* monoclinic La8Sb3As2S3 (C2/m, no. 12), under uniaxial strain of +0.5% in the [001] direction: HSE06 volume 30.1 Å³/atom
* hexagonal BS (P63mc, no. 186): rev-vdW-DF2 volume 11.8 Å³/atom
* orthorhombic NiSi (Pmmn, no. 59): r²SCAN volume 11.3 Å³/atom; vs expt.: NiSi (Pnma): volume 12.10 Å³/atom (diffraction)
* orthorhombic Mg2Zn2S3Se (Cmm2, no. 35): PBEsol volume 21.6 Å³/atom
* Au6Ge5 (C2/m): PBEsol volume 19.1 Å³/atom
* SrLaRu2Ge2 (P4mm): MACE-MPA-0 (machine-learned potential) volume 22.9 Å³/atom
* monoclinic Lu2Bi4O9 (C2/m, no. 12): MACE-MPA-0 (machine-learned potential) volume 15.9 Å³/atom
* PdPtSi2 (P4mm), -0.5% uniaxial strain along [100]: r²SCAN volume 14.3 Å³/atom
* rhombohedral ZnSiCl6 (R-3, no. 148): HSE06 volume 20.9 Å³/atom
* tetragonal SiGe3 (P-4m2, no. 115): PET-OMat-S (machine-learned potential) volume 22.9 Å³/atom
* LiO2Br (P42/ncm), -1.2% biaxial strain in the (001) plane: LDA (remark: doubtful: it relaxed to a cell whose proportions differ from the given one's by over 8%) volume 12.2 Å³/atom
* hexagonal UCuSn (P63/mmc, no. 194): PBEsol volume 19.1 Å³/atom
* cubic Hf2Co6B (Fm-3m, no. 225), under biaxial strain of -1.5% in the (001) plane: MACE-MPA-0 (machine-learned potential) volume 11.8 Å³/atom
* triclinic C4H10Br2CuN10 (P-1, no. 2): r²SCAN+D3(BJ) volume 10.6 Å³/atom; vs expt.: volume 11.06 Å³/atom (295 K, diffraction)
* rhombohedral GaAl4N2P3 (R3m, no. 160), under biaxial strain of +0.8% in the (10-10) plane: BEEF-vdW volume 16.9 Å³/atom
* cubic C4H12Br4FeP (F-43m, no. 216), at a pressure of 0.5 GPa: CHGNet 0.3.0+D3(BJ) (machine-learned potential) volume 13.5 Å³/atom
* TiAl3-type VPt3, under biaxial strain of -0.75% in the (100) plane: MEAM (force field) volume 14.4 Å³/atom; vs expt.: unstrained VPt3 (I4/mmm): volume 14.58 Å³/atom (diffraction)
* monoclinic NbFe2Co8 (C2/m, no. 12): PBEsol volume 11.0 Å³/atom
* Ga4AlBAs6 (P3m1): GFN1-xTB (tight binding) volume 21.8 Å³/atom
* trigonal Ga4NP2As (P3m1, no. 156): r²SCAN volume 18.6 Å³/atom
* cubic ZrCo5 (F-43m, no. 216), under uniaxial strain of -2.4% in the [111] direction: EAM (force field) volume 12.5 Å³/atom
* palmierite-type Ba3V2O8, under biaxial strain of +2% in the (0001) plane: HSE06 volume 16.3 Å³/atom; vs expt.: unstrained Ba3V2O8 (R-3m): volume 15.79 Å³/atom (diffraction)
* cubic Mg2Sc6N (Fm-3m, no. 225): HSE06 volume 21.2 Å³/atom
* tetragonal Sr4Zr3O10 (I4/mmm, no. 139), under uniaxial strain of +2% in the [110] direction: PBEsol volume 14.7 Å³/atom